Calculated properties

* FeTaTe3 [#11], spin polarization neglected: rev-vdW-DF2 near-Fermi-level density of states (DOS, window half-width ≈ 0.2 eV) 0.747 states/eV per atom, ΔE relative to the FM-initialized calculation 193.9 meV per Fe atom
* VCrPt6 [#123], ε_biax = +1.5% in the (001) plane, all other strains zero: PBEsol near-Fermi-level density of states (DOS, window half-width ≈ 0.2 eV) 0.994 states/eV per atom, near-EF spin polarization 54.59 %, largest single-site spin moment (m_max) 3.068 μB, ΔE vs. the undeformed cell 11.55 meV/atom, average of the two in-plane principal stresses (tension taken as positive) 8.134 GPa
* ZrSeTe [#12]: MS2 near-Fermi-level density of states (DOS, window half-width ≈ 0.2 eV) 0.108 states/eV per atom
* IrSn [#221]: LDA (VWN) near-Fermi-level density of states (DOS, window half-width ≈ 0.2 eV) 1.109 states/eV per atom, ⟨vF⟩ 3.813 10⁵ m/s
* H-phase Ti2AlC, +4.5% biaxial strain parallel to (10-10): AM05 near-Fermi-level density of states (DOS, window half-width ≈ 0.2 eV) 0.379 states/eV per atom
* Ca3ZnO [#221], ε_biax = +2% in the (110) plane, all other strains zero: AM05 near-Fermi-level density of states (DOS, window half-width ≈ 0.2 eV) 0.635 states/eV per atom, ΔE vs. the undeformed cell 6.800 meV/atom, average of the two in-plane principal stresses (tension taken as positive) 2.413 GPa
* Cu2Se3 [#166]: HSE06+D3(BJ) near-Fermi-level density of states (DOS, window half-width ≈ 0.2 eV) 0.447 states/eV per atom
* PdTiNi2Ge2 [P-6m2]: r²SCAN near-Fermi-level density of states (DOS, window half-width ≈ 0.2 eV) 0.695 states/eV per atom
* ScNi2 [#227], uniaxially strained by +2% along [001]: PBEsol near-Fermi-level density of states (DOS, window half-width ≈ 0.2 eV) 0.726 states/eV per atom, ΔE vs. the undeformed cell 2.290 meV/atom, uniaxial tensile stress (negative in compression) 2.804 GPa
* Au4Ag2Cd3 [#12], -1.6% biaxial strain parallel to (010): PBEsol near-Fermi-level density of states (DOS, window half-width ≈ 0.2 eV) 0.302 states/eV per atom, ΔE vs. the undeformed cell 4.325 meV/atom, average of the two in-plane principal stresses (tension taken as positive) -2.538 GPa
* Mn2AlB2 MAB phase, uniaxially strained by -1% along [001]: HISS (remark: doubtful: the run may have ended in a false, metastable or unconverged electronic or spin state) near-Fermi-level density of states (DOS, window half-width ≈ 0.2 eV) 0.167 states/eV per atom, near-EF spin polarization -14.71 %, largest single-site spin moment (m_max) 0.943 μB, ΔE vs. the undeformed cell 1.227 meV/atom, uniaxial tensile stress (negative in compression) -5.558 GPa [measured: unstrained Mn2AlB2 (Cmmm): ordered moment = 0.71 μB (for Mn, at 1.6 K, by neutron diffraction)]
* Sc5PtAg4 [#123]: MS1 (remark: doubtful) near-Fermi-level density of states (DOS, window half-width ≈ 0.2 eV) 0.691 states/eV per atom